Calculated properties

compound	space group	system	method	average volume per atom [A^3/atom]	expt.
Hf$_4$ScGaN$_2$	P$\bar{6}$m2	-1% uniaxial strain along [1-100]	PET-MAD-S 1.6 (machine-learned potential)	16.5	-
chalcopyrite CdSiAs2	I-42d	-	r2SCAN	23.9	-
NiAg$_4$	I4/mmm	-	PBEsol	15.3	-
WV$_3$O$_8$	Cmmm	-2% biaxial strain in the (001) plane	PET-OMat-S (machine-learned potential)	10.8	-
H3PO4	Cm	at 4 GPa	SevenNet-0+D3(BJ) (machine-learned potential)	7.8	H3PO4 (P212121) at ambient pressure: volume = 8.90 Å³/atom (295 K, diffraction)
Zr$_2$Ir$_2$Al$_3$Ga	Cm	-	r2SCAN	16.9	-
Li$_2$Si$_3$O$_7$	Pbcm	+0.8% uniaxial strain along [100]	PET-OMat-S (machine-learned potential)	12.4	unstrained Li2Si3O7 (Pbcm): volume = 11.95 Å³/atom (298 K, diffraction)
RbV$_2$S$_2$O	P4/mmm	-	r2SCAN	18.8	-
Au$_2$CdSiS$_3$Te	Cm	-	PBEsol	22.8	-
LuNiC$_2$	P4/nmm	-	PBEsol	10.6	-
HgN$_3$	P2$_1$/c	at 1 GPa	HSE06+D3	16.4	-
VW$_2$Pd$_{12}$	I4/m	-	PBEsol	14.4	-
Nb$_3$HfO$_8$	Pmmm	-	PBEsol	11.9	-
C54 TiGe2	Fddd	+1% biaxial strain in the (010) plane	r²SCAN+SOC	16.1	unstrained TiGe2 (Fddd): volume = 15.97 Å³/atom (diffraction)
InGa$_2$	I4/mmm	-	r2SCAN	20.7	-
CsSnSb	P63mc	-	optPBE-vdW	43.0	-
GdY$_2$Ag$_3$In$_3$	Amm2	+0.5% biaxial strain in the (001) plane	PBEsol	22.7	-
HfMnCoSn	F-43m	-	HISS	14.7	-
Sr$_2$FeCrSe$_6$	Fm$\bar{3}$m	-	PBEsol	22.9	-
CoPt$_2$Ni$_8$	C2/m	+1% biaxial strain in the (010) plane	PET-OMat-S (machine-learned potential)	11.9	-
Ta3WTi2C6	P-3m1	-1% uniaxial strain along [11-20]	r²SCAN+rVV10	10.6	-
LuBiC$_3$N$_6$	R3	+2% biaxial strain in the (0001) plane	r2SCAN	16.7	-
AgCuZnSnTe4	C2	-	PBEsol	29.6	-
ordered Hf$_{0.125}$Ti$_{0.875}$O$_2$	P1	-1% uniaxial strain along [001]	PET-MAD-S 1.6 (machine-learned potential)	11.0	-
PdSn$_3$	Pmmn	+1% biaxial strain in the (001) plane	MACE-MPA-0 (machine-learned potential)	24.1	unstrained PdSn3 (Cmce): volume = 22.45 Å³/atom (diffraction)
Ba2SnGeO6	P4/mmm	-	PBEsol	13.1	-
CuIn$_2$BiSe$_2$	I$\bar{4}$m2	-	HSE06	29.0	-
ordered PbS$_{0.25}$Te$_{0.75}$	R$\bar{3}$m	+3% biaxial strain in the (0001) plane	PBEsol	32.1	-
BaSbO$_3$	C2/m	-	HSE06	15.2	-
Ga$_2$SSe$_2$	P$\bar{3}$m1	-	r²SCAN+rVV10	21.2	-
Ag$_2$SbGaSe$_4$	Aem2	-	r2SCAN	27.9	-
CuAs$_2$O$_6$	P$\bar{1}$	-1.6% uniaxial strain along [010]	HSE06+D3	14.0	-